First-principles data

## tetragonal WMo3Ge4Si4 [P4mm], Bi_Si (next to 3 Ge, 3 Mo, 2 Si and 2 W), 1 in 8
DFT-PBE results
density of states within about 0.4 eV of the Fermi level: 0.244 states/eV per atom

## monoclinic Bi4PO4Cl [C2/m]
MACE-MPA-0+D3(BJ) (machine-learned potential) results
remark: without LO-TO splitting
highest zone-center phonon: 507 cm-1

## rock-salt tin(II) telluride, Cu_i×, 32-atom cell, Sn-rich
DFT-PBE results
formation energy: 1.09 eV

## Al2B3As4P [Cm]
PET-MAD-S 1.6+D3(BJ) (machine-learned potential) results
longitudinal speed of sound in a polycrystal: 6.878 km/s
transverse speed of sound in a polycrystal: 4.184 km/s
elastic Debye temperature: 542.5 K

## Rh, (111) film, about 11 Å thick, with Cu for the outermost Rh
RPBE results
calculated band gap: 0.00 eV

## (10-10)-oriented rhombohedral Zr2CN surface [R-3m], 5.7 Å film
DFT (LDA) results
calculated band gap: 0.00 eV

## In3GaTe4 [P-1], (010) surface, 7.0 Å film
DFT-r2SCAN results
remark: doubtful: it includes the strain energy of another functional's geometry
surface energy: 0.40 J/m2

## hcp zinc
MACE-MPA-0 (machine-learned potential) results
volume: 15.2 Å³/atom
expt.: volume = 15.21 Å³/atom (diffraction)

## (11-20)-oriented CuPt-ordered GaP0.5As0.5 surface, 7.8 Å film
DFT-PBEsol results
ionization potential: 5.15 eV

## tetragonal AuTl2 [I4/mcm], V_Au×, 24-atom cell, Tl-rich
DFT-r2SCAN results
formation energy: 0.23 eV

## B1 indium nitride
DFT-r2SCAN results
shear modulus (Hill average): 110.0 GPa
Young's modulus (Hill average): 275.7 GPa
elastic constant C11: 294.2 GPa
elastic constant C12: 132.3 GPa
elastic constant C44: 135.1 GPa
Poisson's ratio (Hill average): 0.253

## orthorhombic Ni2CuSn [Amm2], Pb_Sn (site 1 of 2), 1 in 8
PET-MAD-S 1.6 (machine-learned potential) results
substitution energy: 1.11 eV